DFT results

1. EuCo2P2 (space group I4/mmm): r2SCAN mean atomic volume 15.4 Å³ per atom
2. As3 Co1 Fe2 Mn3 (space group Amm2): PBE mean atomic volume 13.0 Å³ per atom
3. AgPO3 (space group I-4m2): PBE mean atomic volume 28.8 Å³ per atom; vs measured: AgPO3 (P21/c): volume 13.24 Å³/atom (293 K, diffraction)
4. Ac1 Ge1 Pt1 (space group I4_1md): r2SCAN mean atomic volume 24.6 Å³ per atom
5. Hf2NiPt (space group P21/m), no spin: r2SCAN mean atomic volume 17.4 Å³ per atom
6. Mg2Ni6BH (space group Fm-3m): PBEsol mean atomic volume 10.3 Å³ per atom
7. C2 In1 K1 N4 (space group C2/m): r2SCAN mean atomic volume 15.2 Å³ per atom
8. CsZnF3 (space group R-3m): PBE mean atomic volume 17.5 Å³ per atom
9. Ag2 Cl4 Ni1 (space group Cmmm): PBE mean atomic volume 23.7 Å³ per atom
10. Li2 O7 Sn3 (space group C2/m): r²SCAN+rVV10 mean atomic volume 11.8 Å³ per atom
11. Ac2 O2 Se1 (space group Pnma): PBE mean atomic volume 22.8 Å³ per atom
12. chlorothionite (K2Cu(SO4)Cl2): r2SCAN mean atomic volume 19.2 Å³ per atom; vs measured: volume 19.14 Å³/atom (diffraction)
13. V2CN (space group R-3m): PBE mean atomic volume 8.9 Å³ per atom
14. Cl3 Tl1 V1 (space group P6_3/mmc): r²SCANh mean atomic volume 25.3 Å³ per atom
15. Tl4V2O7 (space group P-3m1): PBE mean atomic volume 19.5 Å³ per atom; vs measured: volume 18.17 Å³/atom (293 K, diffraction)
16. Te1 Tl1 (space group I4/mcm): r²SCAN+rVV10 mean atomic volume 32.6 Å³ per atom; vs measured: volume 32.37 Å³/atom (diffraction)
17. Au1 Br4 Cs2 (space group Cmmm): r²SCAN+rVV10 mean atomic volume 37.7 Å³ per atom
18. Br4 Nb1 (space group C2/m): PBE+D3 mean atomic volume 28.7 Å³ per atom; vs measured: volume 28.93 Å³/atom (298 K, diffraction)
19. Ag1 F6 Na1 Ti1 (space group P-31c): r2SCAN mean atomic volume 14.0 Å³ per atom
20. Ce1 O7 U2 (space group Imm2): r²SCAN+U mean atomic volume 12.6 Å³ per atom
21. Fe3 Ir1 P8 (space group P2/m): r2SCAN mean atomic volume 13.3 Å³ per atom
22. N2 Na1 V1 (space group I-42d): r2SCAN mean atomic volume 13.4 Å³ per atom
23. Ga2 Sn1 Te3 (space group R3m): r²SCAN+rVV10 mean atomic volume 32.5 Å³ per atom
24. Be1 Hf1 O3 (space group R-3c): r2SCAN mean atomic volume 10.4 Å³ per atom